First-principles data

* Mg3Sn (P63/mmc), (0001) surface, 10.4 Å film: PBE workfunction 3.32 eV
* LiAuF6 (R-3): PBEsol length of lattice vector a 5.014 Å, unit cell dimension c 13.64 Å, ρ 5.330 g cm⁻³, mean distance to the closest neighbouring atom 1.932 Å, minimum atomic pair distance r<sub>min</sub> 1.917 Å [experiment: a = 4.995, c = 13.704 Å]
* Ga<sub>2</sub>Al<sub>2</sub>As<sub>3</sub>Sb (Pmm2): GFN1-xTB (tight binding) bulk modulus B 61 GPa
* Al<sub>4</sub>P<sub>2</sub>AsSb (010) (Cm), 6.1 Å thin film: HSE06 (remark: doubtful: the step to a band edge, which was taken from another method's bands, may not hold here) computed minimum direct band gap 0.840 eV
* H4CoO2Cl2 (C2/m), Fe substituting for Co, 1 in 4: PBEsol0 (remark: doubtful) computed widest DOS gap near the Fermi level E<sub>F</sub> 3.913 eV
* Ti<sub>3</sub>CN<sub>2</sub> (P-3m1), S<sub>N</sub>, site fraction 1/8: MACE-MPA-0 (machine-learned potential) substitution energy E<sub>sub</sub> 2.27 eV
* MoTaS<sub>4</sub> (P-6m2), neutral V<sub>Ta</sub>, 24-atom supercell: PBE+D3(BJ) DOS within ~0.4 eV of E<sub>F</sub> 0.284 states/eV per atom
* ordered Cd<sub>0.5</sub>Zn<sub>0.5</sub>Te (110) (I-42d), 8.9 Å thin film: HSE06@PBE computed minimum direct band gap 2.372 eV
* rutile-type silica (110), 9.0 Å thin film: HSE06@PBE computed band-gap energy 5.51 eV [experiment: bulk SiO2 (P42/mnm): optical gap = 8.75 eV (single crystal, 290 K, optical absorption threshold)]
* NiTiGe<sub>2</sub> (Pmn2<sub>1</sub>): LDA DOS within ~0.2 eV of E<sub>F</sub> 0.486 states/eV per atom
* HfTiO4 (P2/c), (001) surface, 5.1 Å film: r2SCAN (remark: doubtful: it includes the strain energy of another functional's geometry) surface energy 1.24 J m-2
* Fe4Co (I4/m), (110) surface, 8.9 Å film: PBEsol workfunction 4.15 eV
* NiFe<sub>4</sub>, slab cut parallel to the (100) plane, around 12 Å thick, {211} surface in the parent cubic setting, substitutional Ru on the outermost Fe sites: r2SCAN net magnetization 2.00 μB per atom
* MgP<sub>2</sub>TiS<sub>6</sub> (C2), 2D form, 2-layer slab: PBE+D3(BJ) (remark: not the ground state) cleavage energy E<sub>cl</sub> 0.36 J m-2
* CdCu<sub>2</sub>La<sub>2</sub> (100) (Cmmm), 8.7 Å thin film: PBE mean distance to the closest neighbouring atom 2.791 Å, slab thickness d between the centres of the outermost atoms 6.319 Å, minimum atomic pair distance r<sub>min</sub> 2.527 Å
* BiSbSe<sub>2</sub>Te (R3m), 2D form, 2-layer slab: PBEsol+D3(BJ) electron affinity (EA) 4.67 eV